{"compound": "Rh", "space_group": "Fm-3m", "measured": "volume = 13.75 Å³/atom (diffraction)", "method": "DFT-r2SCAN", "volume [Å³ per atom]": 14}
{"compound": "palmierite-type Sr₃P₂O₈", "system": "-0.8% biaxial strain in the (0001) plane", "method": "DFT-PBE", "hole mass (harmonic mean over directions) [m_e]": 1.988, "energy relative to the unstrained cell [meV/atom]": 1.040, "mean in-plane stress, positive in tension [GPa]": -1.616}
{"compound": "theta-Al₂O₃", "measured": "Al2O3 (corundum, R-3c): highest zone-centre phonon = 751 cm⁻¹ (ceramic, Raman backscattering)", "method": "rigid-ion Morse (force field)", "remark": "without LO-TO splitting", "highest zone-center phonon frequency [cm⁻¹]": 933}
{"compound": "BiSb3S6", "space_group": "R3m", "method": "PBE+D3(BJ)", "volume [Å³ per atom]": 24}
{"compound": "C1 Si1", "space_group": "P6₃/mmc", "method": "DFT-PBEsol", "remark": "doubtful: it includes the strain energy of another functional's geometry", "energy relative to the P3m1 structure [meV/atom]": 300.9}
{"compound": "As1 B2 N1", "space_group": "P6̄m2", "system": "on the lattice of B2NP", "method": "LDA+SOC", "density of states within about 0.2 eV of the Fermi level [states/eV per atom]": 0.010}
{"compound": "Nb1 Si6 Ta2", "space_group": "C222", "method": "DFT-PBEsol", "lattice constant a [Å]": 4.769, "lattice constant b [Å]": 8.264, "lattice constant c [Å]": 6.565, "density [g/cm³]": 8.002, "mean distance to the nearest neighbour [Å]": 2.569, "shortest distance from Ta to its first shell of neighbours [Å]": 2.602}
{"compound": "MgCd6O7", "space_group": "C2/m", "method": "DFT-PBEsol", "volume [Å³ per atom]": 13}
{"compound": "Li3 Sb1", "space_group": "Fm3̄m", "method": "vdW-DF-C09", "shear modulus (Hill average) [GPa]": 28.69, "Young's modulus (Hill average) [GPa]": 67.70, "elastic constant C11 [GPa]": 49.61, "elastic constant C12 [GPa]": 28.03, "elastic constant C44 [GPa]": 53.88}
{"compound": "zinc-blende AlAs", "space_group": "F-43m", "system": "at 2 GPa", "measured": "AlAs (zincblende, F-43m) at ambient pressure: electronic permittivity = 8.16", "method": "DFT-PBE", "mean electronic relative permittivity": 9.354}
{"compound": "As2 Ca1 Cd2", "space_group": "P3̄m1", "method": "PBEsol+D3", "lowest optical phonon at the zone centre (negative if imaginary) [cm⁻¹]": 69.69}
{"compound": "rocksalt AgBr", "system": "+1% biaxial strain in the (111) plane", "measured": "unstrained AgBr (NaCl structure, Fm-3m): band gap = 2.6 eV (298 K)", "method": "DFT-HSE06", "calculated band gap [eV]": 2.0}
{"compound": "F1 N1 Pb1 Sn1", "system": "2D slab, -1.2% biaxial strain in its plane", "method": "DFT-PBEsol", "electron affinity [eV]": 5.1}
{"compound": "NbTi3Si4", "space_group": "Pmmm", "method": "PET-OMat-S (machine-learned potential)", "shear modulus (Hill average) [GPa]": 52.83, "Young's modulus (Hill average) [GPa]": 140.6}
{"compound": "Mg3Cd2Zn3O8", "space_group": "P3m1", "system": "+3% uniaxial strain along [1-100]", "method": "MACE-MPA-0 (machine-learned potential)", "energy relative to the unstrained cell [meV/atom]": 3.584, "uniaxial stress, positive in tension [GPa]": 2.934}
{"compound": "C4 Hf1 Nb2 Ta1", "space_group": "Cmmm", "system": "at 1.5 GPa", "method": "DFT-r2SCAN", "lattice constant a [Å]": 6.372, "lattice constant b [Å]": 9.015, "lattice constant c [Å]": 3.182, "density [g/cm³]": 10.78, "mean distance to the nearest neighbour [Å]": 2.239, "shortest distance from Nb to its first shell of neighbours [Å]": 2.252}
{"compound": "Co3 Pd3 Sn2", "space_group": "R3̄m", "method": "DFT-PBEsol", "net magnetic moment [μB per atom]": 0.5}
{"compound": "RbScO2", "space_group": "P63/mmc", "system": "-4.5% biaxial strain in the (0001) plane", "measured": "unstrained RbScO2 (β, P63/mmc): a = 3.25, c = 12.79 Å (X-ray diffraction)", "method": "DFT-PBE", "lattice constant a [Å]": 3.137, "lattice constant c [Å]": 13.08, "density [g/cm³]": 4.838, "mean distance to the nearest neighbour [Å]": 2.301, "shortest distance from O to its first shell of neighbours [Å]": 2.133, "longest distance from O to its first shell of neighbours [Å]": 2.133}
{"compound": "O8 Ti1 Zr3", "space_group": "Amm2", "method": "optB88-vdW", "mean electron effective mass [electron masses]": 2.37}
{"compound": "Ba3 Nb2 O9 Zr1", "space_group": "P3̄m1", "method": "DFT-PBE", "elastic constant C33 [GPa]": 264.0, "elastic constant C44 [GPa]": 97.06}
{"compound": "Sr2Ti2O3Se3", "space_group": "Cmmm", "system": "at 4.5 GPa", "method": "DFT-PBE", "lattice constant a [Å]": 7.524, "lattice constant b [Å]": 9.320, "lattice constant c [Å]": 5.102, "density [g/cm³]": 5.160, "mean distance to the nearest neighbour [Å]": 2.336, "shortest distance from O to its first shell of neighbours [Å]": 1.922}
{"compound": "Co1 Si1 V1", "space_group": "F4̄3m", "system": "+2% biaxial strain in the (001) plane", "method": "DFT-r2SCAN", "energy relative to the unstrained cell [meV/atom]": 12.15, "mean in-plane stress, positive in tension [GPa]": 7.314}
{"compound": "Nb1 O6 Pb2 Sc1", "space_group": "Amm2", "system": "on the lattice of Pb2InNbO6", "measured": "unstrained Nb1 O6 Pb2 Sc1 (alloy, Pm-3m): band gap = 3.2 eV (optical absorption edge)", "method": "DFT-r2SCAN", "calculated band gap [eV]": 3.2}
{"compound": "Hf1 S1 Se1", "space_group": "P3m1", "system": "+1% biaxial strain in the (0001) plane", "method": "PBE+D3(BJ)", "remark": "without LO-TO splitting", "highest zone-center phonon frequency [cm⁻¹]": 298}
{"compound": "Ge1 O6 Si2", "space_group": "C222", "method": "PET-OMat-S (machine-learned potential)", "volume [Å³ per atom]": 15}
{"compound": "Al1 Bi2 Fe1 O6", "space_group": "Pmm2", "method": "rev-vdW-DF2", "remark": "not the ground state; doubtful", "mean electron effective mass [electron masses]": 2.23}
{"compound": "I1 Li1", "space_group": "Fm3̄m", "system": "at 1 GPa", "measured": "I1 Li1 (Fm-3m) at ambient pressure: density = 4.06 g/cm³ (activated scintillator); I1 Li1 (rock salt, Fm-3m) at ambient pressure: a = 6 Å (X-ray diffraction)", "method": "DFT-r2SCAN", "lattice constant a [Å]": 5.914, "density [g/cm³]": 4.298, "mean distance to the nearest neighbour [Å]": 2.957, "shortest distance from Li to its first shell of neighbours [Å]": 2.957, "longest distance from Li to its first shell of neighbours [Å]": 2.957, "change in volume [%]": -3.970}
{"compound": "K4 P2 Zn1", "space_group": "R3̄m", "method": "HSE06@PBE", "calculated smallest direct gap [eV]": 1.641}
{"compound": "Si4 Ti1 W1", "space_group": "F222", "method": "DFT-PBE", "density of states within about 0.2 eV of the Fermi level [states/eV per atom]": 0.332}
{"compound": "AlGeSiO6", "space_group": "P2", "system": "-0.8% biaxial strain in the (001) plane", "method": "PET-OMAD-S (machine-learned potential)", "volume [Å³ per atom]": 16}
{"compound": "Co2 P1", "space_group": "Fm3̄m", "measured": "Co2 P1 (Pnma): density = 7.55 g/cm³ (X-ray)", "method": "DFT-PBE", "density [g/cm³]": 7.154, "mean distance to the nearest neighbour [Å]": 2.239, "lattice constant a [Å]": 5.170, "mean distance from the Co site to its 4 nearest neighbours [Å]": 2.239}
{"compound": "rutile GeO2", "space_group": "P42/mnm", "measured": "formation enthalpy = -580.1 kJ/mol (298.15 K)", "method": "DFT-r2SCAN", "remark": "doubtful: it includes the strain energy of another functional's geometry", "formation energy [eV per atom]": -1.9}